| Crystal | Space group | Case | Functional | Mean atomic volume [A^3/atom] | measured |
|---|---|---|---|---|---|
| cubic magnesium hexafluorozirconate | - | pressure: 20 GPa | SevenNet-0+D3(BJ) (machine-learned potential) | 13.9 | - |
| CaNa2OF2 | P4/mmm | (001)-plane biaxial strain: -0.5% | PET-OMat-S+D3(BJ) (machine-learned potential) | 16.4 | - |
| ordered WS0.75Se1.25 | Pm | - | DFT (LDA) | 18.7 | - |
| rutile SnO2 | P42/mnm | +1.2% biaxial strain in the (110) plane | DFT-PBE | 12.9 | unstrained SnO2 (P42/mnm): volume = 11.97 Å³/atom (diffraction) |
| CoBaOSe | Cmcm | - | PET-OMat-S (machine-learned potential) | 21.7 | - |
| nickel monosilicide | P6_3/mmc | - | GFN1-xTB (tight binding) | 14.2 | NiSi (Pnma): volume = 12.09 Å³/atom (diffraction) |
| AlGa4InAs6 | P3m1 | - | DFT-PBEsol | 23.6 | - |
| MoVTaSi6 | P2 | (001)-plane biaxial strain: +1.2% | PET-OMat-S (machine-learned potential) | 14.0 | - |
| ordered AlP0.5Sb0.5 | P-4m2 | +2.4% [100] uniaxial strain | PET-OMat-S (machine-learned potential) | 25.5 | - |
| Fe4LaSr2O8 | Cmmm | - | PBE+U | 14.4 | - |
| cubic LAO | Pm-3m | +0.8% [111] uniaxial strain | SCAN | 11.0 | unstrained LaAlO3 (Pm-3m): volume = 11.11 Å³/atom (diffraction) |
| beta-silicon nitride | P6_3/m | pressure: 5 GPa | DFT-PBEsol | 10.3 | Si3N4 (P63/m) at ambient pressure: volume = 10.40 Å³/atom (295 K, diffraction) |